When PtPdNi<sub>2</sub>Si<sub>4</sub> (Pm, No. 6) is calculated with DFT-PBEsol, the DOS within ~0.2 eV of E<sub>F</sub> is 0.271 states/eV per atom. When Ta<sub>3</sub>Mn<sub>3</sub>Sb<sub>2</sub> (Pmm2, No. 25) ((010) in-plane biaxial strain of -1.2%) is calculated with DFT-PBE, the longest Sb bond length in the first coordination shell is 3.006 angstrom and the strain perpendicular to the (010) plane is 0.769 %. We ran SCAN on BaIn<sub>4</sub>Si<sub>3</sub> (P4/mmm, No. 123) and found that its theoretical band gap is 0.00 eV. We ran PBE+U on Cs3Fe2F7 (I4/mmm) and found that its maximum local spin moment is 3.770 μ_B. When rhombohedral Al<sub>4</sub>C<sub>3</sub> (R-3m, No. 166) ((11-20) in-plane biaxial strain of +2.4%) is calculated with DFT-PBE, the cell volume per atom is 12.1 Å^3/atom. Experimentally, unstrained Al4C3 (R-3m) has a volume of 11.42 Å³/atom (diffraction). We ran r2SCAN+D3(BJ) on SbF<sub>5</sub> (P6<sub>3</sub>/mmc, No. 194) (remark: doubtful) and found that its cell volume per atom is 15.7 Å^3/atom. We ran HSE06@PBE on Na<sub>2</sub>GeO<sub>3</sub> (Cmc2<sub>1</sub>, No. 36) ((001) in-plane biaxial strain of +3%) and found that its theoretical band gap is 4.78 eV. We ran DFT-r2SCAN on TiTaCN (R3m, No. 160) (at a pressure of 2 GPa) and found that its DOS within ~0.2 eV of E<sub>F</sub> is 0.326 states/eV per atom and its mean carrier speed at the Fermi energy is 6.768 10⁵ m/s. We ran DFT (LDA) on Sr<sub>2</sub>HfPbO<sub>6</sub> (Fm-3m, No. 225) and found that its effective mass of electrons is 0.33 mₑ. We ran DFT (LDA) on TiZnTe₄ (P2/m) and found that its DOS within ~0.4 eV of E<sub>F</sub> is 0.534 states/eV per atom. When a nanosheet of GaTe (ε<sub>biax</sub> = -1% in plane) is calculated with DFT (LDA), the electron affinity is 4.02 eV. When Mn3IrO (P-4m2) is calculated with DFT-PBE, the magnetic moment per atom is 0.10 μ_B/atom. When Al2B3N4P (Imm2) is calculated with MACE-MPA-0+D3(BJ) (machine-learned potential), the cell volume per atom is 8.7 Å^3/atom. We ran DFT (LDA) on Na2NI (P-6m2) (on the lattice of Na2NBr) and found that its theoretical band gap is 0.00 eV. We ran revPBE on Zr<sub>2</sub>Ti<sub>3</sub>N<sub>5</sub> (R-3m, No. 166) (at a pressure of 1.5 GPa) and found that its DOS within ~0.2 eV of E<sub>F</sub> is 0.391 states/eV per atom. When Li<sub>2</sub>La (Fd-3m, No. 227) is calculated with SevenNet-l3i5 (machine-learned potential), the G<sub>Hill</sub> is 3.39 GPa, the VRH Young's modulus is 9.70 GPa, the single-crystal elastic constant C11 is 32.45 GPa, the single-crystal elastic constant C12 is 19.42 GPa and the single-crystal elastic constant C44 is 2.12 GPa.